Compound & Space group & Method & Result & observed \\
\hline
LaMgSb & I4/mmm, tetragonal & DFT (PBE) & cell volume per atom 28.3 Å³ per atom & - \\
RbNiPO$_4$ & Pna2$_1$, orthorhombic & r2SCAN+U & formation energy -2.17 eV/atom & - \\
Ca$_2$ZrTeO$_6$ & P2$_1$, monoclinic & DFT (r2SCAN) & cell volume per atom 13.8 Å³ per atom & - \\
Ta4WGeC4 & P-6m2 & DFT (r2SCAN) & volumetric mass density 14.10 g/cm3; energy relative to competing phases 105 meV atom⁻¹; cohesive energy 7.86 eV/atom; density of states at the Fermi energy 0.37 per eV per atom & - \\
Mg2ScCr3S8 & R-3m & a test of r2SCAN's magnetic order (no splitting calculated) & mean altermagnetic spin-splitting energy calculated with the HSE06 hybrid functional 0.000 eV & - \\
epsilon-FeSi & P213 & DFT (r2SCAN) & volumetric mass density 6.35 g/cm3; energy relative to competing phases -18 meV atom⁻¹; cohesive energy 4.94 eV/atom; density of states at the Fermi energy 0.33 per eV per atom & density 6.1 g/cm³ (cubic, 298 K) \\
Li$_2$CuAuO$_4$ & Fmmm, orthorhombic & DFT (r2SCAN) & theoretical energy band gap 0.53 eV & - \\
CdPdF$_6$ & R-3, rhombohedral & r2SCAN+rVV10 & net magnetization 0.00 μB/atom & - \\
alpha-Li$_2$O & - & DFT (r2SCAN) & cell volume per atom 8.0 Å³ per atom & volume 8.22 Å³/atom (diffraction) \\
KCoI$_4$ & P4/nbm, tetragonal & r2SCAN+rVV10 & max. atomic moment 2.55 μ_B; spontaneous magnetization 0.00 T; energy of the lowest non-ferromagnetic order relative to the ferromagnetic state -63 meV per magnetic atom & - \\
Ca2Ir2PtSi & C2/m & DFT (r2SCAN) & cell volume per atom 17.4 Å³ per atom & - \\
MgInGaTe$_4$ & I-4, tetragonal & r2SCAN+rVV10 & cell volume per atom 33.3 Å³ per atom & - \\
MgCd$_2$WO$_6$ & C2, monoclinic & r2SCANh & formation energy -1.97 eV/atom & - \\
TaSe$_2$ & P-3m1, trigonal & r2SCAN+D4 & formation energy -0.94 eV/atom & - \\
BaHgSn & Pnma, orthorhombic & DFT (r2SCAN) & volumetric mass density 7.97 g/cm3; energy relative to competing phases 24 meV atom⁻¹; cohesive energy 2.60 eV/atom; density of states at the Fermi energy 0.17 per eV per atom & - \\
LiY2SbO6 & R3 & a learned potential, on a structure that the potential relaxed and DFT didn't & MLIP-relaxed volume (no DFT relaxation) 12.47 Å³ per atom; MLIP formation energy (MLIP-relaxed structure, no DFT relaxation) -2.954 eV/atom; machine-learned force field energy above the hull of competing phases (MLFF-optimised geometry, not optimised by DFT) 86 meV atom⁻¹ & - \\
K$_2$CuAuCl$_6$ & I4/mmm, tetragonal & r2SCAN+rVV10 & cell volume per atom 24.9 Å³ per atom & - \\
LiMn$_8$Ge$_3$ & Imm2, orthorhombic & DFT (r2SCAN) & density of states at the Fermi energy 0.41 per eV per atom & - \\
Rb2LiGdCl6 & Fm-3m & DFT (r2SCAN) & volumetric mass density 3.23 g/cm3; energy relative to competing phases 11 meV atom⁻¹; cohesive energy 3.89 eV/atom & - \\
K$_5$Ni$_2$F$_{11}$ & P4mm, tetragonal & r2SCAN+U & theoretical energy band gap 0.46 eV & - \\
CuCoF$_6$ & P2/c, monoclinic & r2SCAN+U & cell volume per atom 11.5 Å³ per atom & - \\
CeNb$_2$O$_6$ & Pnma, orthorhombic & r2SCAN+U & formation energy -3.28 eV/atom & - \\
MnFeCoNi & F-43m, cubic & DFT (PBE) & formation energy 0.01 eV/atom & - \\
Rb$_2$CoPdF$_6$ & C2/m, monoclinic & r2SCAN+U & max. atomic moment 2.55 μ_B; spontaneous magnetization 0.00 T; energy of the lowest non-ferromagnetic order relative to the ferromagnetic state -8 meV per magnetic atom & - \\
paradamite (Zn$_2$(AsO$_4$)(OH)) & - & r2SCAN+rVV10 & cell volume per atom 11.3 Å³ per atom & volume 11.64 Å³/atom (diffraction) \\
HgTe & R-3m & r2SCAN+D4 & net magnetization 0.00 μB/atom & - \\
Na2O2 & P-62m & hybrid DFT (HSE06) & theoretical minimum direct energy gap 4.43 eV; volumetric mass density 2.63 g/cm3; energy relative to competing phases -78 meV atom⁻¹ & density 2.6 g/cm³ (hexagonal) \\
PtIn$_2$I$_8$ & C2/m, monoclinic & r2SCAN+rVV10 & theoretical energy band gap 1.77 eV & - \\
LiMgPdH$_6$ & F-43m, cubic & DFT (r2SCAN) & cell volume per atom 7.9 Å³ per atom & - \\
AlO(OH) & Pmn21 & DFT (PBE) & cell volume per atom 7.3 Å³ per atom & volume 7.05 Å³/atom (diffraction) \\
Tl$_2$MnSe$_4$ & I-42d, tetragonal & DFT (r2SCAN) & formation energy -0.42 eV/atom & - \\
vaterite-type YBO$_3$ & C2/c, monoclinic & DFT (r2SCAN) & net magnetization 0.00 μB/atom & - \\